orthorhombic La3MoO7 [Pmn2_1]
functional: r²SCAN+U
net magnetic moment: 0.1 μB per atom

rhombohedral Zn2Al3CrO8 [R-3m]
functional: r²SCAN+U
net magnetic moment: 0.0 μB per atom

rhombohedral chromium aluminum carbide [R3m]
functional: r2SCAN meta-GGA
net magnetic moment: 0.0 μB per atom

trigonal PdIr2F9 [P321]
functional: r2SCAN meta-GGA
net magnetic moment: 0.2 μB per atom

trippkeite (copper(II) metaarsenite)
functional: r2SCAN meta-GGA
net magnetic moment: 0.1 μB per atom
experiment: saturation moment per atom = 0.15 μB (tetragonal trippkeite (schafarzikite type), 1.85 K, SQUID magnetization)

tetragonal Ca2FeAlAsO3 [P4/nmm]
functional: r2SCAN meta-GGA
net magnetic moment: 0.0 μB per atom

hexagonal V5CAs3 [P6_3/mcm]
functional: r2SCAN meta-GGA
net magnetic moment: 0.0 μB per atom

triclinic La2Bi7O14 [P1]
functional: r2SCAN meta-GGA
net magnetic moment: 0.0 μB per atom